First-principles data

GFN1-xTB (tight binding) predicts that tetragonal GeSi$_2$ (space group I$\bar{4}$m2, No. 119) (-3% (001) biaxial strain) has a ΔE vs. the undeformed cell of 16.67 meV atom⁻¹ and a mean in-plane stress σ$_∥$ (positive = tensile) of -4.051 GPa.
MS-PBEl gives orthorhombic ZnMg$_2$O$_3$ (space group Immm, No. 71) a cell volume per atom of 10.8 Å³ per atom.
HSE06+D3(BJ) predicts that 1T-ZrS$_2$ has a computed band gap E$_g$ of 1.67 eV. When ZrS2 (P-3m1) is measured, the band gap is 1.7 eV (1T).
optB88-vdW gives Ti4Ru3Cu (space group Pmmm) a DOS within ~0.2 eV of E$_F$ of 0.613 states/eV per atom.
DFT-LDA predicts that Sn3S2Se4 (space group P-3m1) (+4.5% biaxial strain in the (0001) plane) (remark: doubtful: it relaxed to a cell whose proportions differ from the given one's by over 8%) has a lowest optical phonon frequency at Γ (imaginary shown as negative) of 25.57 cm-1.
r2SCAN meta-GGA gives tetragonal Al$_2$GaIn$_3$Sb$_6$ (space group P$\bar{4}$m2, No. 115) (remark: without LO-TO splitting) a highest phonon wavenumber at q = 0 (without LO–TO splitting) of 319 cm-1.
PET-OMAD-S (machine-learned potential) predicts that SnPbGe2 (space group P-4m2) has a formation energy per atom of 0.16 eV/atom.
r2SCAN meta-GGA gives tetragonal SnLaMg (space group I4/mmm, No. 139) a formation energy per atom of -0.71 eV/atom.
HSE06 hybrid DFT gives monoclinic Tl$_2$NaKO$_2$ (space group Cm, No. 8) a cell volume per atom of 22.5 Å³ per atom.
r2SCAN meta-GGA predicts that monoclinic ZnAg$_2$SiO$_4$ (space group Pc, No. 7) ([001] axis strained uniaxially by -1%) has a lowest optical phonon frequency at Γ (imaginary shown as negative) of 39.52 cm-1.
DFT-LDA predicts that Cd2ZnSeSTe (space group Imm2) (remark: doubtful: it includes the strain energy of another functional's geometry) has a mixing energy relative to Cd$_2$ZnS$_2$Te and Cd$_2$ZnSe$_2$Te in the I$\bar{4}$m2 structure of 3.225 meV atom⁻¹.
PET-MAD-S 1.6 (machine-learned potential) gives rhombohedral Al$_5$In$_2$As$_5$P$_2$ (space group R3m, No. 160) a lowest optical phonon frequency at Γ (imaginary shown as negative) of 31.75 cm-1, a lattice thermal conductivity at 300 K, averaged over x, y and z of 24.91 W/(m·K), a lattice contribution to the thermal conductivity normal to the c axis at 300 K of 30.09 W/(m·K), a phonon thermal conductivity along the c-axis at 300 K of 14.53 W/(m·K) and an average κ$_L$ at 300 K (isotopically pure) of 24.93 W/(m·K).
HSE06 hybrid DFT gives CsMgZnBO3Br2 (space group R3) a density of 3.206 g/cm³, a mean nearest-neighbour distance of 1.992 Å, a cell parameter a of 5.008 Å, a unit-cell edge length c of 31.57 Å and a Cs-site bond length averaged over the 6 nearest neighbours of 3.574 Å.
B3LYP predicts that monoclinic Al$_2$In$_4$AsPSb$_4$ (space group C2, No. 5) has a computed band gap E$_g$ of 0.63 eV.
HSE06 hybrid DFT predicts that CsKS (space group R-3m) has a computed band gap E$_g$ of 3.01 eV.
DFT (PBEsol) gives cubic PtLi$_2$H$_6$ (space group Fm$\bar{3}$m, No. 225) (+2.4% (001) biaxial strain) a ΔE vs. the undeformed cell of 1.747 meV atom⁻¹ and a mean in-plane stress σ$_∥$ (positive = tensile) of 1.578 GPa.